Simulation summary

compound & space group & system & lab value & theory & remark & result \\
\hline
trigonal MoHfSi$_{2}$C$_{4}$ & P3m1 & - & - & r2SCAN+SOC & - & mean atomic volume 12.3 Å^3/atom \\
monoclinic CdAu$_{2}$SiSe$_{3}$Te & Cm & - & - & HSE06 & - & avg. distance from Se to its 3 NNs 2.477 angstrom \\
trigonal Sn$_{2}$Ir$_{2}$Mg & P-3m1 & - & - & MACE-MPA-0 (machine-learned potential) & - & Hill shear modulus 45.94 GPa; Young's modulus E in the Hill approximation 121.9 GPa; elastic modulus C$_{11}$ 159.6 GPa; elastic modulus C$_{12}$ 78.64 GPa; elastic modulus C$_{13}$ 86.28 GPa; elastic modulus C$_{33}$ 263.9 GPa \\
GaB2NP2 & P3m1 & on the lattice of GaB2NAs2 & - & HSE06 & - & calculated E$_{gap}$ 1.50 eV \\
Mg3Y2Hf & P4/mmm & - & - & HISS+SOC & - & calculated E$_{gap}$ 0.00 eV \\
Al3Ga5P3As4Sb & Pm & - & - & PET-OMat-S+D3(BJ) (machine-learned potential) & - & formation energy per atom -0.32 eV/atom \\
MnPtS4 & P-1 & - & - & PBE0 & - & maximum site-projected spin moment 3.486 μB \\
AlCl3 & R-3 & at 3 GPa & AlCl3 (C2/m) at ambient pressure: density = 2.4 g/cm³ (293 K, printed as specific gravity) & r2SCAN+D3(BJ) & - & a 5.801 angstrom; cell parameter along the c axis 16.46 angstrom; theoretical density 2.769 g/cm^3; average nearest-neighbor distance ⟨d$_{NN}$⟩ 2.300 angstrom \\
tetragonal Sc$_{2}$Te & P4/nmm & - & - & LDA & doubtful: it includes the strain energy of another functional's geometry & formation energy per atom -0.74 eV/atom \\
tetragonal ordered Mg$_{0.5}$Hg$_{0.5}$Se & I-42d & - & - & PET-OMat-S (machine-learned potential) & - & lowest zone-centre optic mode frequency (negative when imaginary) 29.77 cm-1 \\
orthorhombic ordered GaP$_{0.25}$As$_{0.5}$Sb$_{0.25}$ & Pmm2 & - & - & PET-MAD-S 1.6 (machine-learned potential) & - & Hill shear modulus 39.88 GPa; Young's modulus E in the Hill approximation 98.49 GPa; Poisson's ratio (Voigt–Reuss–Hill average) 0.235; theoretical Vickers hardness (H$_{v}$, empirical model) 6.022 GPa; isotropic aggregate V$_{P}$ 4.734 km/s; S-wave velocity of the polycrystalline material 2.787 km/s \\
monoclinic TlWOBr$_{4}$ & C2/m & biaxial ε$_{∥}$ = +0.8%, (100) plane & - & HSE06 & - & calculated E$_{gap}$ 0.00 eV \\
tetragonal Bi$_{2}$O$_{2}$Te & I4/mmm & biaxial ε$_{∥}$ = -0.8%, (001) plane & - & HSE06 & - & lowest zone-centre optic mode frequency (negative when imaginary) 39.61 cm-1 \\
trigonal ordered Rb$_{0.5}$K$_{2.5}$P & P3m1 & biaxial ε$_{∥}$ = -0.75%, (0001) plane & - & Hartree-Fock & without LO-TO splitting & highest optical phonon frequency at Γ 181 cm-1 \\
cubic SnCa$_{2}$ & - & [001] axis strained uniaxially by -2% & unstrained SnCa2 (Pnma): band gap = 0.9 eV (298 K) & PBEsol+SOC & - & calculated E$_{g}$^dir 0.544 eV \\
monoclinic W$_{4}$HfS$_{10}$ & C2/m & - & - & r2SCAN+rVV10+SOC & doubtful: it includes the strain energy of another functional's geometry & formation energy per atom -0.97 eV/atom \\
B-Ta$_{2}$O$_{5}$ & - & biaxial ε$_{∥}$ = -1.5%, (001) plane & unstrained Ta2O5 (phase not stated): electronic permittivity = 4.84 (from refractive index squared), refractive index = 2.28 (at 400 nm) & N12 & - & relative permittivity ε$_{r}$ (electronic contribution, averaged over directions) 5.506; directionally averaged long-wavelength refractive index 2.346 \\
rhombohedral GaLuRb$_{2}$Cl$_{6}$ & R-3 & - & - & HSE06 & - & formation energy per atom -2.00 eV/atom \\
orthorhombic Al$_{2}$BaO$_{4}$ & Ama2 & biaxial ε$_{∥}$ = +2%, (001) plane & unstrained Al2BaO4 (P63): refractive index = 1.683 (at 589 nm) & HSE06+BSE & - & 589 nm refractive index with excitonic contributions included 1.793 \\
CuAl2Se3Br & Cm & - & - & TPSS & doubtful: it includes the strain energy of another functional's geometry & formation energy per atom -0.76 eV/atom \\
trigonal Pt$_{2}$CoSi$_{6}$ & P-3m1 & - & - & PBEsol & - & formation energy per atom -0.54 eV/atom \\
rhombohedral PbGa$_{2}$Br$_{6}$ & R3 & - & - & HSE06+D3 & - & calculated E$_{gap}$ 3.43 eV \\
monoclinic ordered ZnSiP$_{0.5}$As$_{1.5}$ & C2 & biaxial ε$_{∥}$ = +3%, (001) plane & - & PBEsol & - & calculated E$_{gap}$ 0.83 eV \\
monoclinic ordered Si$_{0.5}$Ge$_{0.5}$ & P2$_{1}$ & - & Si0.5Ge0.5 (diamond-type random alloy, Fd-3m): highest zone-centre phonon = 490 cm⁻¹ (film, 300 K, Raman scattering) & PBEsol & without LO-TO splitting & highest optical phonon frequency at Γ 472 cm-1 \\